tetragonal SiGe (space group I$\bar{4}$m2) / PBE / density of states within about 0.2 eV of the Fermi level: 0.373 states/eV per atom / mean Fermi velocity: 13.08 10⁵ m/s
monoclinic LaYTa$_{2}$O$_{8}$ (space group P2), +1% uniaxial deformation along [010], cell otherwise fixed / PBE / mean distance to the nearest neighbour: 2.007 Å / shortest distance from La to its first shell of neighbours: 2.399 Å / longest distance from La to its first shell of neighbours: 2.716 Å
tetragonal WSe$_{3}$ (space group P4/mbm), biaxially strained by -1.5% in the (001) plane / PBE+D3(BJ) / energy relative to the unstrained cell: 1.051 meV/atom / mean in-plane stress, positive in tension: -0.310 GPa
tetragonal ZrS$_{2}$ (space group P4$_{2}$/nmc) / GFN1-xTB (tight binding) / volume: 21.0 Å³/atom
mullite-type Bi$_{2}$Al$_{4}$O$_{9}$, uniaxial strain ∥ [010]: +2% / r2SCAN / mean electron mass: 0.58 m_e
tetragonal GaAlP$_{2}$ (space group P$\bar{4}$m2), biaxially strained by +1% in the (001) plane / RPBE / energy relative to the unstrained cell: 1.682 meV/atom / mean in-plane stress, positive in tension: 1.234 GPa
orthorhombic Co$_{3}$Cu$_{3}$Sn$_{2}$ (space group Amm2), biaxially strained by -1.5% in the (001) plane / PBEsol / longest distance from Sn to its first shell of neighbours: 2.716 Å / strain normal to the (001) plane: 1.652 %
BaRu2As2 (space group I4/mmm), at 20 GPa / RPBE / calculated band gap: 0.00 eV
alpha-WP$_{2}$ / vdW-DF-C09 / calculated band gap: 0.00 eV; vs lab value: WP2 (Cmc21): band gap = 0 eV (a metal, no gap)
cubic CaTiO$_{3}$ (space group Pm$\bar{3}$m), same cell size and shape as PbTiO$_{3}$ / r2SCAN (remark: without LO-TO splitting) / top optical phonon: 517 cm-1
trigonal CdMg$_{3}$O$_{4}$ (space group P3m1) / MACE-MPA-0 (machine-learned potential) / bulk modulus: 101 GPa
Pb3Ge3WO12 (space group R3), +1% biaxial strain in the (0001) plane / PBEsol / energy relative to the unstrained cell: 0.363 meV/atom / mean in-plane stress, positive in tension: 0.479 GPa